1. Cu2MgCl4 (copper magnesium chloride) in I-42m: r2SCAN atomic volume 22.1 Å^3/atom
2. VCr2AlB4 (vanadium chromium aluminum boride) in Pmmm: MS1 atomic volume 8.7 Å^3/atom
3. chalcopyrite LiGaTe2: rSCAN atomic volume 30.1 Å^3/atom
4. C1 Ge5 Si10 in P3m1, +2% biaxial strain in the (0001) plane: PET-OMAD-S (machine-learned potential) atomic volume 20.2 Å^3/atom
5. In2 Mg2 S3 Te2 in P-3m1: r²SCAN+D3(BJ) atomic volume 26.0 Å^3/atom
6. HfNi4S4 in I-42m: r²SCAN+rVV10 atomic volume 16.2 Å^3/atom
7. K2MgCoH6 (potassium magnesium cobalt hydride) in P-3m1: vdW-DF3-opt1 atomic volume 13.2 Å^3/atom
8. CoPtNiSi3 (cobalt platinum nickel silicide) in Pmm2: PBEsol atomic volume 13.4 Å^3/atom
9. I1 Mg1 S2 Sb1 in C2/m: PBEsol atomic volume 24.3 Å^3/atom
10. AgZnGaS3 in Cm, -2% biaxial strain in the (001) plane: PET-OMAD-S (machine-learned potential) atomic volume 20.0 Å^3/atom
11. intermetallic Y2Cu2Cd in Immm: PET-OMat-S (machine-learned potential) atomic volume 21.1 Å^3/atom
12. V5S4 in I4/m: r2SCAN atomic volume 14.1 Å^3/atom [measured: volume 14.47 Å³/atom (diffraction)]
13. intermetallic BaIr2Ga5 in Immm: optPBE-vdW atomic volume 20.7 Å^3/atom
14. As1 Ca1 Li2 P1 in Fmm2, I4mm order: PET-OMat-S (machine-learned potential) atomic volume 18.2 Å^3/atom
15. face-centered cubic Ti: LDA atomic volume 16.0 Å^3/atom [measured: Ti (P63/mmc): volume 17.66 Å³/atom (diffraction)]
16. Ag4CuNiSn2 in Pm, -1% uniaxial strain along [100]: PET-OMat-S (machine-learned potential) atomic volume 17.6 Å^3/atom